beta-GaAlO3 was studied in PBE, where its density equals 4.710 g/cm³, its mean distance to the nearest neighbour equals 1.866 Å, its lattice constant a equals 12.16 Å, its lattice constant b equals 2.992 Å, its lattice constant c equals 5.785 Å and its β of the conventional cell equals 104.3 °.
Within PET-OMat-S (machine-learned potential), BeSc2P2Se [P-6m2] is found to have a volume of 22.4 Å³/atom.
Within PBEsol, CdAg [Pm-3m] (on the lattice of MgAg) is found to have a density of states within about 0.2 eV of the Fermi level of 0.246 states/eV per atom, a mean Fermi velocity of 14.68 10⁵ m/s, a shear modulus (Hill average) of 23.25 GPa, a Young's modulus (Hill average) of 65.15 GPa, an elastic constant C11 of 114.0 GPa and an elastic constant C12 of 107.9 GPa.
Measurements on MgZnO2 (alloy, P63mc) find a band gap of 4.5 eV (film). Within HSE06@PBE, MgZnO2 [P-4m2] (-1% (001) biaxial strain) is found to have a calculated band gap of 3.60 eV.
Mo3ReS6Se2 [Cm] was studied in GFN1-xTB (tight binding), where its density of states within about 0.4 eV of the Fermi level equals 0.237 states/eV per atom.
Within PET-OMat-S (machine-learned potential), Li2CdZnP2 [R3m] (-1.5% strain applied along the [1-100] axis) is found to have a volume of 17.4 Å³/atom.
Within PBEsol+SOC, a 2D form of Pt3Te2 (remark: doubtful) is found to have a density of states within about 0.2 eV of the Fermi level of 0.379 states/eV per atom.
InCuH2O2 [C2] was studied in PBEsol, where its formation energy equals -0.70 eV/atom.
Within r2SCAN, BaCu2O2 [I41/amd] is found to have a hole mass (harmonic mean over directions) of 0.953 m_e.
Within PBE+U, BaGd2PbO5 [P4/mbm] is found to have a formation energy of -2.81 eV/atom.
NbW2Al [Fm-3m] was studied in SevenNet-l3i5 (machine-learned potential), where its lowest optical phonon at the zone centre (negative if imaginary) equals 131.6 cm⁻¹.
In experiments on ZrB2 (P6/mmm), the volume is 10.18 Å³/atom (diffraction). Within revPBE, AlB2-type ZrB2 [P6/mmm] is found to have a volume of 10.4 Å³/atom.